{"formula": "orthorhombic Al1 Ga2 N1 P2", "sg": "Imm2", "case": "biaxial ε_∥ = -1%, (001) plane", "xc": "HSE06 hybrid DFT", "calculated min. direct gap [eV]": 1.093}
{"formula": "ZnAl2Se4", "sg": "I-42m", "xc": "LC-ωPBE", "calculated min. direct gap [eV]": 7.788, "expt.": "ZnAl2Se4 (I-4): band gap = 3.52 eV (at 13 K, by optical spectroscopy, on a single crystal)"}
{"formula": "rhombohedral Cl3 H4 N1 Pb1", "sg": "R3", "xc": "DD-RSH-CAM", "calculated min. direct gap [eV]": 5.084}
{"formula": "rhombohedral Be2 Cd1 S5 Zn2", "sg": "R3m", "xc": "r2SCAN meta-GGA", "calculated min. direct gap [eV]": 2.646}
{"formula": "orthorhombic Al1 O8 Sc1 Ta2", "sg": "Cmmm", "xc": "MS1", "calculated min. direct gap [eV]": 2.646}
{"formula": "RbMgScCl6", "sg": "P312", "xc": "HSE06 hybrid DFT", "calculated min. direct gap [eV]": 5.803}
{"formula": "Li2SnF6", "sg": "P-31m", "xc": "DFT-LDA", "calculated min. direct gap [eV]": 5.296}
{"formula": "orthorhombic Al4 S4 Se1 Te1", "sg": "Imm2", "xc": "DFT-LDA", "calculated min. direct gap [eV]": 2.450}
{"formula": "CaAl2Se4", "sg": "I-4", "xc": "r²SCAN+D3(BJ)", "calculated min. direct gap [eV]": 3.740}
{"formula": "TiGeSi2O8", "sg": "Immm", "xc": "DFT (PBEsol)", "calculated min. direct gap [eV]": 1.623}
{"formula": "cubic Bi1 Ga1 Mg1", "sg": "F-43m", "xc": "r2SCAN meta-GGA", "calculated min. direct gap [eV]": 0.410}
{"formula": "tetragonal Ga4 In1 P5", "sg": "I-4m2", "xc": "SOGGA11-X", "calculated min. direct gap [eV]": 3.970}
{"formula": "B3As2Sb", "sg": "I-4m2", "case": "+2.25% shear strain between [001] and [110]", "xc": "HSE06 hybrid DFT", "calculated min. direct gap [eV]": 1.522}
{"formula": "monoclinic Cd1 Pb2 S2 Se1", "sg": "Cm", "case": "biaxial ε_∥ = +2%, (001) plane", "xc": "HSE06 hybrid DFT", "calculated min. direct gap [eV]": 1.610}
{"formula": "KN3", "sg": "P4/mmm", "xc": "DD-RSH-CAM", "calculated min. direct gap [eV]": 7.298}
{"formula": "tetragonal silver aluminium selenide", "sg": "P-4m2", "case": "biaxial ε_∥ = +2.4%, (001) plane", "xc": "TASK", "calculated min. direct gap [eV]": 2.219, "expt.": "unstrained AgAlSe2 (I-42d): band gap = 2.5 eV"}